Simulation summary

Formula & Space group & Case & experimental value & Theory & Remark & Result \\
\hline
Al$_{2}$GaN$_{3}$ & Cm & neutral N vacancy (V$_\text{N}$) (site 1 of 6), 36-atom cell & - & GGA-PBE & doubtful & net magnetic moment of the simulation cell (spin only) 0.332 μB; largest single-site spin moment (m$_{max}$) 0.050 μB \\
AlF$_{3}$ & Cmcm & Pb incorporated on the Al sublattice (Pb$_\text{Al}$) (site 1 of 2), 1 in 6 & - & PBEsol+D3(BJ) & - & net magnetic moment of the simulation cell (spin only) 0.998 μB; largest single-site spin moment (m$_{max}$) 0.328 μB \\
C40 CrSi$_{2}$ & P6$_{2}$22 & neutral Cr vacancy (V$_\text{Cr}$), 27-atom cell, Si-rich & - & GGA-PBE & - & formation enthalpy 1.68 eV \\
ordered PtGe$_{0.5}$Si$_{0.5}$ & P2$_{1}$/m & - & - & GGA-PBEsol & - & lattice parameter along the a axis 5.656 Å; lattice parameter b 3.644 Å; unit cell dimension c 6.039 Å; density ρ 13.10 g/cm^3; average nearest-neighbour interatomic distance 2.440 Å; cell angle beta (conventional cell) 90.33 deg \\
CoSiTi & P-62m & - & - & GGA-PBEsol & - & D(E) averaged from about 0.2 eV below to about 0.2 eV above E$_{F}$ 0.725 states/eV per atom \\
GdInN$_{2}$ (11-20) & R-3m & 7.0 Å film & - & HSE06+D3(BJ) & - & largest single-site spin moment (m$_{max}$) 6.875 μB \\
AlAs$_{3}$BGa & C222$_{1}$ & Si incorporated on the B sublattice (Si$_\text{B}$), 1 in 4 & - & revPBE & - & theoretical width of the largest electronic gap close to E$_{F}$ 1.040 eV; theoretical highest occupied to lowest unoccupied eigenvalue gap 0.000 eV \\
Al5P3As2 & Imm2 & (100) surface, 7.9 Å film & - & GGA-PBEsol & - & E$_{vac}$ − E$_{CBM}$ 4.38 eV \\
Cu$_{2}$Zn & Cmcm & - & - & GGA-PBEsol & - & heat of formation -0.09 eV per atom \\
ordered HgTe$_{0.25}$Se$_{0.75}$ & P-43m & - & - & HSE & doubtful: it includes the strain energy of another functional's geometry & excess enthalpy over a mechanical mixture of F-43m HgTe and F-43m HgSe 7.961 meV/atom \\
ordered Sn$_{0.5}$Ge$_{0.5}$O$_{2}$ (010) & Cmmm & 13.1 Å film & - & WC & - & ionisation energy 7.39 eV \\
willemite-II N$_{4}$Si$_{3}$ & I-43d & neutral Si vacancy (V$_\text{Si}$), 28-atom cell, Si-rich & - & GGA-PBE & - & formation enthalpy 10.05 eV \\
Zn6SeTe5 & C2 & (100) surface, 6.4 Å film & - & HSE06@PBE & - & theoretical band gap 2.31 eV \\
Au$_{2}$CuSn$_{3}$ & P-3m1 & Sb incorporated on the Sn sublattice (Sb$_\text{Sn}$) (site 1 of 3), 5.56% Sb & - & RPBE & - & D(E) averaged from about 0.4 eV below to about 0.4 eV above E$_{F}$ 0.366 states/eV per atom \\
pyrite-type PdSe$_{2}$ (111) & - & 7.2 Å film & - & GGA-PBE & - & γ$_{surf}$ 0.57 J/m² \\
ordered TiGe$_{0.5}$Si$_{1.5}$ (100) & C2 & 4.2 Å film & - & GGA-PBEsol & - & γ$_{surf}$ 1.75 J/m² \\
ordered Hf$_{0.25}$Zr$_{0.75}$O$_{2}$ & Immm & neutral O vacancy (V$_\text{O}$) (site 3 of 3), 24-atom cell & - & HSE06@PBE & - & theoretical width of the largest electronic gap close to E$_{F}$ 3.381 eV; theoretical highest occupied to lowest unoccupied eigenvalue gap 1.652 eV \\
half-Heusler BiPtY (110) & - & 9.5 Å film & - & r²SCAN & - & WF 3.60 eV \\
zinc-blende AsB & - & - & volume = 13.63 Å³/atom (diffraction) & DFT-LDA & - & volume 13.2 Å³ per atom \\
BaSr2MgGe2O8 & P-3m1 & N substituting for O (2-fold site), 1 in 16 & - & r²SCAN+rVV10 & - & net magnetic moment of the simulation cell (spin only) 1 μB; largest single-site spin moment (m$_{max}$) 0.592 μB \\
Ni$_{2}$S$_{2}$Tl (101) & I4/mmm & 10.7 Å film & - & GGA-PBEsol & - & γ$_{surf}$ 0.50 J/m² \\
Al$_{4}$As$_{3}$Ga$_{2}$Sb$_{3}$ & Pm & - & - & r²SCAN+D3(BJ) & - & bulk modulus B$_{0}$ 66 GPa \\
tetragonal Al$_{3}$Zr (100) & - & 10.0 Å film & - & GGA-PBEsol & - & γ$_{surf}$ 1.86 J/m² \\
epsilon-NTa (10-10) & P-62m & 16.5 Å film & - & GGA-PBEsol & - & γ$_{surf}$ 2.97 J/m² \\